First-principles data

## Cu$_{2}$SiS$_{3}$ in Imm2
MS0 results
theoretical E$_{g}$^dir: 0.552 eV
lab value: Cu2SiS3 (Cc): band gap 2.56 eV (powder)

## MgZnK$_{2}$F$_{6}$ in Fm-3m, at the lattice parameters of MgZnTl$_{2}$F$_{6}$
DD-PBE0 results
theoretical E$_{g}$^dir: 11.48 eV

## TiSi$_{3}$C$_{4}$ in Pmm2
DFT-LDA results
theoretical E$_{g}$^dir: 1.466 eV

## InAl$_{4}$AsSb$_{4}$ in R3m, uniaxial [11-20] strain of +0.75%
HSE results
theoretical E$_{g}$^dir: 0.500 eV

## Ba$_{4}$SeTe$_{3}$ in Cmmm
HSE results
theoretical E$_{g}$^dir: 2.388 eV

## rhombohedral indium gallium aluminum nitride InGaAl3N5 in R3m, no. 160
HISS results
theoretical E$_{g}$^dir: 2.994 eV

## SiC in Imm2
mTASK results
theoretical E$_{g}$^dir: 2.341 eV
lab value: SiC (3C, F-43m): smallest direct gap 6.0 eV (298 K)

## ZrS2 in R-3m, -3% biaxial strain in the (0001) plane
GW (G₀W₀@r2SCAN) results
theoretical E$_{g}$^dir: 2.648 eV